Pt3TiTeSe7 (Cm), +0.8% biaxial strain in the (001) plane by rev-vdW-DF2 -> DOS near E_F (about ±0.4 eV) 0.306 states/eV per atom, elastic strain energy 0.568 meV atom⁻¹, average in-plane stress (tensile positive) 0.579 GPa
L10 FePd (P4/mmm, No. 123), moments aligned ↑↑↓ by DFT (r2SCAN) -> DOS near E_F (about ±0.4 eV) 0.933 states/eV per atom, DOS spin polarization near E_F -21.30 %, largest on-site spin moment 3.243 μ_B, relative energy ΔE (FM start = 0) 231.8 meV per Fe atom; vs expt.: FePd (P4/mmm): ordered moment = 3.01 μB (for Fe, extrapolated from room temperature to 0 K, by neutron diffraction)
Ti9Mn3CN2 (P-3m1) by optPBE-vdW -> DOS near E_F (about ±0.4 eV) 0.975 states/eV per atom, DOS spin polarization near E_F -12.35 %, largest on-site spin moment 3.016 μ_B
intermetallic Ru2MoAl7Co (Cm, No. 8) by vdW-DF-C09 -> DOS near E_F (about ±0.4 eV) 0.543 states/eV per atom, DOS spin polarization near E_F -31.18 %, largest on-site spin moment 1.102 μ_B
Cr2CN (Ama2, No. 40) by DFT (PBEsol) -> DOS near E_F (about ±0.4 eV) 0.504 states/eV per atom, energy relative to the ordered P-6m2 structure 8.654 meV atom⁻¹
intermetallic Mg3NbIr4 (I41/amd, No. 141) by DFT (r2SCAN) -> DOS near E_F (about ±0.4 eV) 0.280 states/eV per atom, energy relative to the ordered P4/mmm structure 8.226 meV atom⁻¹
Sn3Cd4S3Se4 (R3m, No. 160) by vdW-DF-cx -> DOS near E_F (about ±0.4 eV) 0.090 states/eV per atom
scandium manganese aluminum germanide (ScMn6Al2Ge4) (P-6m2, No. 187), collinear AFM, moments changing sign from one (0001) plane to the next by TASK -> DOS near E_F (about ±0.4 eV) 0.635 states/eV per atom, largest on-site spin moment 2.792 μ_B
intermetallic TiRhPtZn (I-4m2, No. 119) by OFR2 -> DOS near E_F (about ±0.4 eV) 0.560 states/eV per atom
HfNbSnS6 (P312) by DFT (LDA) -> DOS near E_F (about ±0.4 eV) 0.248 states/eV per atom
CoNiSi (Pnma), at 15 GPa by DFT (PBEsol) -> DOS near E_F (about ±0.4 eV) 0.732 states/eV per atom
niobium tungsten boride (Nb4WB6) (Cmmm, No. 65) by DFT (PBEsol) -> DOS near E_F (about ±0.4 eV) 0.319 states/eV per atom
niobium aluminum nitride (Nb3AlN2) (P63/mmc, No. 194), -3% biaxial strain in (0001), no Poisson relaxation by hybrid DFT (HSE06) -> DOS near E_F (about ±0.4 eV) 0.518 states/eV per atom, elastic strain energy 37.02 meV atom⁻¹, average in-plane stress (tensile positive) -14.77 GPa
AmSb (R-3m) by DFT (PBEsol) -> DOS near E_F (about ±0.4 eV) 2.296 states/eV per atom, largest on-site spin moment 6.213 μ_B
intermetallic Ni3Cu6Sn2Bi (P3m1, No. 156) by hybrid DFT (HSE06) -> DOS near E_F (about ±0.4 eV) 0.264 states/eV per atom
lithium sulfide (LiS2) (Pa-3, No. 205) by WC -> DOS near E_F (about ±0.4 eV) 0.866 states/eV per atom